Simulation summary

first transition state in the aqueous cleavage of the Si-O bond of Si(OSiH3)F2-OSiH3 (a cluster model of SiO2) by HF with H3PO4, 3 further explicit waters, etchant at 1 mol/L, its parts already together, associative path; at this point: Si-F forms
functional: ωB97M-V/SMD//B3LYP-D4
Si-O Wiberg bond order (bond to the leaving group): 0.72
IAO charge on the central Si atom: 2.02 e
IAO atomic charge on the departing O atom: -1.01 e
Wiberg index for the partially formed Si-F bond: 0.18

Si2Cl6 on Si-terminated tetragonal MoSi2(112) with 9.7 preadsorbed O atoms per nm², slab cell with a surface area of 1.24 nm²
functional: rev-vdW-DF2
remark: this method missed its lab check on clean surfaces; the surface itself rearranges; the layer rearranges into a lower form than its reference; the search may have missed a lower arrangement of the layer; may include a further rebuilding of the surface
E_ad (negative = bound): -0.67 eV
ΔE_ads relative to the clean surface (positive = weaker adsorption): -0.09 eV

amorphous Al2O3/amorphous InGaZnO4 heterostructure, O atom (bonded to 1 H at 0.99 Å, 1 Zn at 2.04 Å and 2 In at 2.22 to 2.30 Å; bonded to the added H; 2.9 Å into the amorphous InGaZnO4 from the interface) at an O vacancy with added NH (charge +2; 1.4 Å into the amorphous InGaZnO4 from the interface) in a stack
functional: PBEsol ΔSCF on HSE06 geometries
remark: atoms' shifts narrowly missed their lab check; one small model of the interface; includes a wider rearrangement of the stack; the passivant doesn't stay bonded at the defect
O 1s chemical shift from the average binding energy in the bulk-like region of the amorphous InGaZnO4 in the absence of the defect: 1.31 eV
initial-state term of the O 1s XPS chemical shift, measured from the mean peak position within the amorphous InGaZnO4 layer of the model without the defect: 0.72 eV
O 1s CLS, screening part (ref. mean line inside defect-free a-InGaZnO4): 0.59 eV

molybdenum disulphide (MoS2), primary Mo recoil, 2H polytype, bonded to 6 S, 150-atom cell at 0 K, at r2SCAN+rVV10's lattice, kicked about 3° off the line of one of its bonds, towards that neighbour, 3° from pointing at a bonded neighbour, 130° from the c axis, on a line that passes 0.1 Å from the S atom 2.4 Å ahead, one trajectory after a recoil of 17.2 eV
functional: r2SCAN molecular dynamics
PKA displacement at t = 6.91 fs: 0.40 Å
PKA displacement at t = 8.96 fs: 0.51 Å
PKA displacement at t = 13.52 fs: 0.72 Å
PKA displacement at t = 20.47 fs: 0.95 Å
PKA displacement at t = 30.4 fs: 1.15 Å
PKA displacement at t = 46.26 fs: 1.40 Å

gaseous SeMe(NHMe)
functional: PBE0-D3(BJ)
Se-C bond length (central atom to ligand): 1.950 Å
Se-N bond length (central atom to ligand): 1.833 Å
intrinsic atomic orbital charge on the central Se: 0.30 e
central-atom Se charge from Bader charge analysis: 0.46 e

YSi [Cmcm], jump of one host Y atom into a neighboring Y vacancy, 3.54 Å jump with fractional vector 0, 0.28, -0.5
functional: LAK + a wind-force scattering model
remark: the same calculation in r2SCAN missed its lab check; its sign is often wrong in transition metals
wind effective valence times resistivity, K, with the current parallel to the atomic jump (negative sign for a wind force along the electron flow): -100 micro-ohm cm

the gas-phase reaction GaCl2(NH2) → GaCl(NH2) + Cl
functional: a collision-limit estimate on ωB97M-V//PBE0-D3(BJ)
remark: not checked against measurements
log10 of an upper bound on the high-pressure rate constant in s⁻¹ at 200 °C: -29.4
log10 of an upper bound on the high-pressure rate constant in s⁻¹ at 300 °C: -21.3
log10 of an upper bound on the high-pressure rate constant in s⁻¹ at 400 °C: -15.6

reaction NiCp2* → Ni(cyclo[CCHCHCHCH])(Cp)* + H* on Si-terminated NiSi2(111)
functional: harmonic transition-state theory on r2SCAN+rVV10//rev-vdW-DF2
remark: the same calculation in rev-vdW-DF2 missed its lab check on barriers
log10 of the forward rate coefficient in s⁻¹ at 200 °C: 5.7
log10 of the forward rate coefficient in s⁻¹ at 300 °C: 7.2
log10 of the forward rate coefficient in s⁻¹ at 400 °C: 8.3
log10(k_rev/s⁻¹) at 300 °C, per site at unit coverages: -4.0
log10 of the reactive sticking probability at 300 °C: -3.0

CaHgPb [P63/mmc]
functional: DFT-r2SCAN
unit cell dimension a: 4.995 Å
c: 7.864 Å
measured: a = 4.909, c = 7.367 Å (diffraction)

dissociation of adsorbed SiF2I into SiFI* and F* on Si-terminated t-WSi2(112) (tetragonal)
functional: RPBE//rev-vdW-DF2
remark: not checked against measurements
surface reaction energy ΔE, each adsorbate in its own cell: -0.12 eV

gas-phase dissociative electron attachment e⁻ + AlMe2(vinyl) → AlMe2 + C2H3⁻
functional: r2SCAN-D4//ωB97X-D3(BJ)
remark: not checked against measurements
thermochemical threshold E_th(0 K): 3.16 eV

clean (100)-oriented TiN surface, reaction Mo(MeCp)(CO)2(NO) → O* + C8H7MoNO2* (Mo(MeCp)(CO)2(NO) = dicarbonyl(methylcyclopentadienyl)(nitrosyl)molybdenum) at a full inhibitor layer of bis(dimethylamino)dimethylsilane (bound by SiMe2(NMe2)2 → SiC4H12N* + C2H6N*; 1.1 per nm²), less one molecule per cell,, in-plane cell area 1.78 nm²
functional: r2SCAN+rVV10
remark: an unconfirmed saddle; its electronic state is in doubt
N–O distance of the forming or breaking bond in the activated complex: 1.71 Å
N–Ti distance of the forming or breaking bond in the activated complex: 1.93 Å
O–Ti distance of the forming or breaking bond in the activated complex: 1.77 Å

SiOCH, modeled as methylated amorphous SiO2 with 2.8 Si-CH3 and 1.4 OH per nm², methylsilane adsorbed, supercell area 1.45 nm², p_gas = 10 Pa
functional: transition-state theory on optB88-vdW//r2SCAN+rVV10
remark: not checked against measurements; one patch of a glass that a learned potential made; the slab may have a lower form
log10 of the equilibrium fractional coverage by the intact molecule at 250 °C, ignoring reactions: -6.0

titanium trialuminide (Al3Ti) [I4/mmm], V_AlV_Ti, D0_22 structure
functional: DFT-r2SCAN
remark: this method missed its lab check on diffusion in compounds; uses lower magnetic states in which it wasn't relaxed
effective defect formation energy in the stoichiometric compound at 300 °C: 3.45 eV

V_O + S near the interface of a-HfO2 on a-In2O3, depth in a-In2O3 = 0.6 Å, relative to interface 1
functional: DFT-r2SCAN
remark: one site in one model; a metastable level in HSE06; the glass itself may hold the carrier; includes a wider rearrangement of the stack; the same calculation in HSE06 missed its lab check
E(+3/+2) − E_V, with E_V of amorphous In2O3: 0.01 eV
E(+1/0) − E_V, with E_V of amorphous In2O3: 0.53 eV

Ga-substituted AlN in the rocksalt structure (Ga cation-site fraction 33.3%), fully relaxed Al32Ga16N48 supercell, one special quasi-random structure
functional: DFT (LDA)
a-axis length: 4.073 Å